MgZnSiO4 (#74), +2.4% uniaxial strain along [001] | DFT-PBEsol | lattice constant a: 5.670 Å | lattice constant b: 5.739 Å | lattice constant c: 8.307 Å | density: 4.466 g/cm³ | mean distance to the nearest neighbour: 1.786 Å | shortest distance from O to its first shell of neighbours: 1.669 Å
Ag5Pb2O6 (#162), -0.5% biaxial strain in the (11-20) plane | DFT-PBE | lattice constant a: 6.043 Å | lattice constant c: 6.470 Å | density: 8.472 g/cm³ | mean distance to the nearest neighbour: 2.179 Å | shortest distance from Pb to its first shell of neighbours: 2.277 Å | longest distance from Pb to its first shell of neighbours: 2.282 Å; vs experimental value: unstrained Ag5Pb2O6 (hexagonal layered, Kagome silver layers, P-31m): a = 5.932, c = 6.41 Å (powder, diffraction)
ordered CdS0.5Te0.5 (#8) | DFT-PBE | lattice constant a: 16.40 Å | lattice constant b: 4.448 Å | lattice constant c: 7.677 Å | density: 5.154 g/cm³ | mean distance to the nearest neighbour: 2.658 Å | β of the conventional cell: 117.8 °
fcc PdH | DFT-r2SCAN | lattice constant a: 4.107 Å | density: 10.30 g/cm³ | mean distance to the nearest neighbour: 2.053 Å | shortest distance from Pd to its first shell of neighbours: 2.053 Å | longest distance from Pd to its first shell of neighbours: 2.053 Å; vs experimental value: a = 4.11 Å (β, NaCl type, extrapolated to stoichiometric PdH)
NaLiAg2In4S8 (#5), +1.5% biaxial strain in the (001) plane | DFT-PBEsol | lattice constant a: 8.436 Å | lattice constant b: 11.34 Å | lattice constant c: 8.193 Å | density: 4.074 g/cm³ | mean distance to the nearest neighbour: 2.492 Å | shortest distance from In to its first shell of neighbours: 2.458 Å
β-MoGe2 | DFT-PBEsol | lattice constant a: 3.299 Å | lattice constant c: 8.191 Å | density: 8.988 g/cm³ | mean distance to the nearest neighbour: 2.666 Å; vs experimental value: a = 3.313, c = 8.195 Å (β, X-ray diffraction), density = 8.91 g/cm³ (β, MoSi2 type, X-ray)
rocksalt SrSe (#225) | DFT-r2SCAN | lattice constant a: 6.277 Å | density: 4.473 g/cm³ | mean distance to the nearest neighbour: 3.139 Å | shortest distance from Sr to its first shell of neighbours: 3.139 Å | longest distance from Sr to its first shell of neighbours: 3.139 Å; vs experimental value: a = 6.24 Å (NaCl type), density = 4.54 g/cm³
Ga4PAsSb2 (#82) | DFT (LDA) | lattice constant a: 5.785 Å | lattice constant c: 11.50 Å | density: 5.423 g/cm³ | mean distance to the nearest neighbour: 2.432 Å